DFT results

* Ru7B3 in P63mc, compare: mixture: DFT-PBE DFT-PBE atomic volume 11.53 Å3/atom, formation energy (DFT-PBE) -0.133 eV/atom; vs experiment: volume 11.37 Å³/atom (diffraction)
* Li2Ba2Cd15 in R-3m: DFT-r2SCAN net magnetic moment μ 0.00 Bohr magnetons per atom
* Li2Cu2IrO6 in C2/m: DFT-r2SCAN maximum on-site magnetic moment 0.97 μ_B, μ_0M_s 0.00 T
* LiCo2InS4 in P-3m1: r²SCAN+rVV10 calculated minimum direct energy gap 1.17 eV
* TlCl in P63/mmc: the RPA on the volume (on PBEsol's orbitals) RPA equilibrium volume 32.67 Å3/atom; vs experiment: TlCl (Pm-3m): volume 29.68 Å³/atom (diffraction)
* CsBaBi in P-62m: r²SCAN+rVV10 net magnetic moment μ 0.00 Bohr magnetons per atom
* Mn3PdRh2Te3 in Imm2: DFT-r2SCAN calculated density 8.01 g/cm³, decomposition energy (negative if stable) 43 meV per atom, crystal binding energy relative to isolated atoms 3.96 eV/atom, DOS at the Fermi level 0.33 per eV per atom
* Fe5Ru4Ge3 in I4/mmm: DFT-r2SCAN maximum on-site magnetic moment 3.18 μ_B, μ_0M_s 1.13 T, absolute spin polarisation at the Fermi level 15 %, energy of the lowest non-ferromagnetic order relative to the ferromagnetic state 75 meV per magnetic atom
* CsAg3S2 in C2/m: DFT-HSE06 calculated minimum direct energy gap 1.32 eV
* Li9Ge2 in C2/m: DFT-r2SCAN net magnetic moment μ 0.09 Bohr magnetons per atom
* Na3Fe2PdO6 in C2/m: r²SCAN+U atomic volume 10.9 Å3/atom
* ErPdGe in Pnma: DFT-PBE (remark: 4f moments left out) net magnetic moment μ 0.00 Bohr magnetons per atom
* KLaCu2As2 in P-3m1: DFT (LDA) formation energy from the elements -0.69 eV/atom
* Ge in R-3m: PET-MAD, harmonic (on a structure that the potential relaxed and DFT didn't) lowest Γ-point optical phonon frequency from a machine-learned potential (negative if imaginary) -57 cm-1, ω_max(Γ) (MLIP, no LO-TO splitting) 289 cm-1, minimum phonon frequency over cell-doubling q-points with a machine-learned interatomic potential (negative values denote imaginary frequencies) -57 cm-1, wavenumber of the largest imaginary mode from a machine-learned force field (written as negative, 0 if absent) -57 cm-1, MLIP maximum phonon frequency 289 cm-1; vs experiment: Ge (diamond cubic, Fd-3m): highest zone-centre phonon 300.5 cm⁻¹ (300 K, micro-Raman spectroscopy)
* KAu4Sn2 in I-4c2: DFT-r2SCAN net magnetic moment μ 0.00 Bohr magnetons per atom
* Ba4Pb3BiO12 in P2/m: DFT-r2SCAN formation energy from the elements -1.95 eV/atom
* Ga3MoO6 in R-3: r²SCAN+U formation energy from the elements -2.09 eV/atom
* YNbSe2Br5 in F222: r²SCAN+D4 formation energy from the elements -1.43 eV/atom
* Mg2P2Se6 in R-3: DFT-r2SCAN calculated density 3.86 g/cm³, decomposition energy (negative if stable) -97 meV per atom, crystal binding energy relative to isolated atoms 3.27 eV/atom
* ZrCoAl in Cmcm: DFT-r2SCAN formation energy from the elements -0.44 eV/atom
* BeSiF6 in R-3: DFT-HSE06 calculated minimum direct energy gap 10.92 eV, calculated density 3.31 g/cm³, decomposition energy (negative if stable) 155 meV per atom
* BaTiF5 in Imma: r²SCAN+U calculated density 4.20 g/cm³
* Ta2S3 in Pm: r²SCAN+rVV10 (remark: the magnetic order is undecided) net magnetic moment μ 0.02 Bohr magnetons per atom
* Cs7V2I7Br4 in C2/m: r²SCAN+U calculated density 3.86 g/cm³, decomposition energy (negative if stable) 52 meV per atom
* Mg5SnTe3 in R3m: DFT-r2SCAN formation energy from the elements -0.75 eV/atom
* PbB4O7 in Pmn21: an optimally tuned hybrid (PBE-based) tuned percentage of short-range HF exchange 32.3 %, Wannier spread Ω of the orbital used for tuning 0.88 Å²
* CrCl2 in Pnnm: DFT-PBE calculated density 2.66 g/cm³, decomposition energy (negative if stable) 69 meV per atom, crystal binding energy relative to isolated atoms 3.31 eV/atom; vs experiment: density 2878 kg/m³, or 2.878 g/cm³ (298 K), cohesive energy 3.58 eV per atom (heats of formation)
* Ta2Os in I4/mmm: DFT-r2SCAN atomic volume 16.6 Å3/atom
* Mg3S2F2 in R-3m: DFT-PBE calculated density 2.32 g/cm³, decomposition energy (negative if stable) 387 meV per atom, crystal binding energy relative to isolated atoms 3.79 eV/atom, DOS at the Fermi level 0.08 per eV per atom
* Gd5Pd2 in C2/c: DFT-r2SCAN atomic volume 28.3 Å3/atom
* CeReC2 in Pnma: DFT-r2SCAN B_0 208 GPa
* BaTaO2N in Pmc21: DFT-PBE net magnetic moment μ 0.00 Bohr magnetons per atom